First-principles data

r2SCAN+U+rVV10 gives Tl₂CuCoCl₆ (I4/m) a mean atomic volume of 23.0 Å³ per atom.

HSE06+D3 gives CdI2-type MgI₂ a mean atomic volume of 32.3 Å³ per atom. Measurements on it find a volume of 34.18 Å³/atom (150 K, diffraction).

r²SCAN gives TiFeCo₄Sn₂ (P4/mmm) a mean atomic volume of 13.6 Å³ per atom.

HSE06 gives MnPdF₄ (Cmmm) a mean atomic volume of 13.7 Å³ per atom.

r²SCAN gives CoRh₂Se₄ (Fd3̄m) a mean atomic volume of 19.6 Å³ per atom.

r²SCAN gives Li₂MnF₆ (I4̄2d) a mean atomic volume of 17.7 Å³ per atom. As measured, Li2MnF6 (P-3m1) has a volume of 10.44 Å³/atom (diffraction).

r²SCAN gives LiVB4 (P6/mmm) a mean atomic volume of 8.4 Å³ per atom.

r2SCAN+U+rVV10 gives Cs₂CuFeCl₆ (I4/mmm) a mean atomic volume of 24.7 Å³ per atom.

r²SCAN gives CaPt (P6₃/mmc) a mean atomic volume of 24.4 Å³ per atom.

r2SCAN+U gives CsMnVO₄ (I4̄) a mean atomic volume of 20.6 Å³ per atom.

r2SCAN+rVV10 gives BaLuCuTe₃ (Cmcm) a mean atomic volume of 30.1 Å³ per atom.

PBE predicts that W₂Si₂CN₄ (P6₃/mmc) has a mean atomic volume of 11.2 Å³ per atom.

r²SCAN gives Sr₂NiH₂O₂ (Fmmm) a mean atomic volume of 15.1 Å³ per atom.

r2SCAN+rVV10 gives CaPbTe₂ (P4/mmm) a mean atomic volume of 33.2 Å³ per atom.

r²SCAN predicts that Ca₂Zr₃O₈ (Pm) has a mean atomic volume of 13.1 Å³ per atom.

PBE predicts that Hf₂B₂C (R3̄m) has a mean atomic volume of 11.0 Å³ per atom.